| Compound | Symmetry | System | experiment | Method | Remark | Result |
|---|---|---|---|---|---|---|
| pyrite-type PtSb2 | Pa-3, cubic | (111) surface plane, thickness t = 3.7 Å | - | r²SCAN | - | work function φ 4.33 eV |
| SiGeN2O | P21, monoclinic | - | - | RPBE | - | theoretical E_gap 4.23 eV |
| wolframite-type ScTaO4 | - | - | - | GGA-PBE | doubtful: it includes the strain energy of another functional's geometry | E_f -3.26 eV/atom |
| TaNb3C4 | Pm-3m | neutral Nb vacancy, 32-atom cell | - | r²SCAN | - | mean density of states in a window of roughly ±0.4 eV centred on E_F 0.326 states/eV per atom |
| α-PbO2-type SnO2 | - | (001) surface plane, thickness t = 7.9 Å | SnO2 (P42/mnm): electron affinity = 4.8 eV | LDA | - | CBM depth below vacuum 6.95 eV |
| KAlMo2O8 | P-3m1, trigonal | (10-10) surface plane, thickness t = 9.7 Å | - | LDA | - | ionization potential (IP) 6.67 eV |
| HfTi5N6 | C2/m, monoclinic | - | - | MACE-MPA-0 (machine-learned potential) | without LO-TO splitting | highest phonon wavenumber at q = 0 (without LO–TO splitting) 595 cm⁻¹ |
| Zr2PdZn | P4/mmm | - | - | PET-OMat-S (machine-learned potential) | without LO-TO splitting | highest phonon wavenumber at q = 0 (without LO–TO splitting) 186 cm⁻¹ |
| SnSTe | P3m1, trigonal | 2D slab, 4-layer stack | - | vdW-DF-cx | - | theoretical E_gap 0.00 eV |
| half-Heusler TiPtGe | F-43m, cubic | gold on the platinum site (AuPt), 1 in every 8 substituted | - | GGA-PBE | - | substitution energy 2.21 eV |
| AlCl3 | C2/m, monoclinic | - | - | PBE+D3(BJ) | - | theoretical E_gap 5.14 eV |
| B20 NiSi | P213, cubic | (001) surface plane, thickness t = 6.7 Å | NiSi (Pnma): work function = 4.84 eV (approximate value) | LDA | - | work function φ 4.84 eV |
| Tl2Ga2Se2TeS | Fmm2, orthorhombic | - | - | GGA-PBE | - | Γ-point frequency of the computational cell's topmost phonon branch 304.5 cm⁻¹ |
| LaTaN2O | Fmmm, orthorhombic | (110) surface plane, thickness t = 5.6 Å | - | GGA-PBEsol | - | ionization potential (IP) 4.11 eV |
| ordered GeSe0.25S0.75 | Pm, monoclinic | - | - | rev-vdW-DF2 | - | average distance between Se and its 3 nearest neighbours 2.584 angstrom; average distance between S and its 3 nearest neighbours 2.471 angstrom |
| HfNiGeSi | Pmn21, orthorhombic | (100) surface plane, thickness t = 7.8 Å | - | GGA-PBEsol | - | mean density of states in a window of roughly ±0.2 eV centred on E_F 0.445 states/eV per atom |
| Y3ScCu4 | Im-3m, cubic | strontium on the scandium site (SrSc), 1 in every 4 substituted | - | r2SCAN+D3(BJ) | - | mean density of states in a window of roughly ±0.4 eV centred on E_F 0.639 states/eV per atom |
| Ga2Al3As4Sb | R3m | (11-20) surface, 6.1 Å film | - | GGA-PBEsol | - | average nearest-neighbor distance ⟨d_NN⟩ 2.464 angstrom; height difference between the highest and lowest nuclei in the film 4.934 angstrom; shortest interatomic contact 2.427 angstrom |
| Al3PAs2 | P3m1, trigonal | - | - | HSEsol | - | theoretical E_gap 2.02 eV |
| L12-ordered NiPt3 | - | - | - | r²SCAN | - | mean density of states in a window of roughly ±0.4 eV centred on E_F 1.193 states/eV per atom; spin polarisation near the Fermi level -42.43 %; maximum atom-resolved spin moment 0.991 Bohr magnetons |
| MnCoF4 | Cmm2, orthorhombic | oxygen on the fluorine site (OF) (next to 2 Co and 1 Mn), 1 in every 16 substituted | - | LDA+U | - | total spin magnetic moment of the cell 1 Bohr magnetons; maximum atom-resolved spin moment 4.638 Bohr magnetons |
| ordered AlTe0.5Se0.5 | R3m, rhombohedral | - | - | HSE06@PBE | - | theoretical lowest direct band-gap energy E_dir 2.006 eV |
| MnC2O6 | P21/c | - | MnC2O6 (C2/c): volume = 14.68 Å³/atom (diffraction) | PBE+D3(BJ) | - | volume 14.0 Å³/atom |
| PdCoOSe | R3m, rhombohedral | (11-20) surface plane, thickness t = 4.8 Å | - | GGA-PBE | - | average nearest-neighbor distance ⟨d_NN⟩ 2.018 angstrom; height difference between the highest and lowest nuclei in the film 3.626 angstrom; shortest interatomic contact 1.838 angstrom |
| NaZnAs | P4/nmm, tetragonal | gallium on the zinc site (GaZn), 1 in every 8 substituted | - | GGA-PBEsol | doubtful | substitution energy 0.50 eV |
| ordered Ge0.5Si0.5O2 | P21, monoclinic | neutral oxygen vacancy (VO) (site 3 of 4), relative to the pure elements, supercell of 24 atoms | - | GGA-PBEsol | - | formation energy E_f 3.94 eV |
| chalcopyrite CuBSe2 | - | - | - | PET-OMat-S (machine-learned potential) | - | volume 17.2 Å³/atom |
| TaMo3N4 | P-6m2 | C substituting for N (next to 3 Mo and 3 Ta), 25% C | - | GGA-PBEsol | - | mean density of states in a window of roughly ±0.4 eV centred on E_F 0.348 states/eV per atom |
| Hf5CN4 | R-3m, rhombohedral | - | - | r²SCAN | - | lattice constant a 3.212 angstrom; c-axis lattice parameter 39.23 angstrom |
| HfZrTiN3 | Imm2, orthorhombic | (010) surface plane, thickness t = 8.9 Å | - | GGA-PBEsol | - | mean density of states in a window of roughly ±0.2 eV centred on E_F 0.463 states/eV per atom |
| LiAgTe | F-43m, cubic | (110) surface plane, thickness t = 4.6 Å | - | HSE06@PBE | - | theoretical E_gap 2.25 eV |
| wurtzite SnC | - | (10-10) surface plane, 9.2 Å thick hydrogen-passivated film | - | PW91 | - | ionization potential (IP) 4.49 eV |